DFT results

r2SCAN+rVV10 gives orthorhombic Cs2Mg2SiSe (Pmma, No. 51) a volume of 31.3 Å³/atom.
r²SCAN predicts that hexagonal CaHgSn (P63mc, No. 186) has a volume of 26.3 Å³/atom.
r²SCAN gives Heusler Ru2HfSn (Fm-3m) a volume of 16.4 Å³/atom.
r²SCAN gives YScO2 (R-3m) a volume of 16.7 Å³/atom.
r2SCAN+U gives triclinic Ba2Sr3V3O13 (P-1, No. 2) a volume of 16.0 Å³/atom.
r2SCAN+rVV10 gives tetragonal KTi6Nb3Pb3Sn2 (I4mm, No. 107) a volume of 22.3 Å³/atom.
r2SCAN+rVV10 predicts that Pt4AlTe4Br3 (P-3m1) has a volume of 30.6 Å³/atom.
HSE06 predicts that monoclinic Mg2Si5N8 (Cc, No. 9) has a volume of 11.2 Å³/atom.
r2SCAN+rVV10 predicts that rhombohedral NaBiSe2 (R-3m, No. 166) has a volume of 26.4 Å³/atom.
HSE06+D3 predicts that trigonal Mg3ZnO3(OH)F (P-3m1, No. 164) has a volume of 9.3 Å³/atom.
r2SCANh predicts that monoclinic La7Cu8RhO16 (P2/m, No. 10) has a volume of 17.1 Å³/atom.
r2SCAN+rVV10 predicts that tetragonal Ca3Mg2Ru2Si2 (I4/mmm, No. 139) has a volume of 23.6 Å³/atom.
HSEsol gives Cs20As4PoS15F8 (Cm) a volume of 35.5 Å³/atom.
r²SCAN gives tetragonal LiY2Br3 (I4/mmm, No. 139) a volume of 26.6 Å³/atom.
r²SCAN gives Co2HfGe (Cmcm) a volume of 14.2 Å³/atom.
r²SCAN predicts that hexagonal PrMgPt (P-62m, No. 189) has a volume of 23.0 Å³/atom. In experiments on it, the volume is 22.48 Å³/atom (diffraction).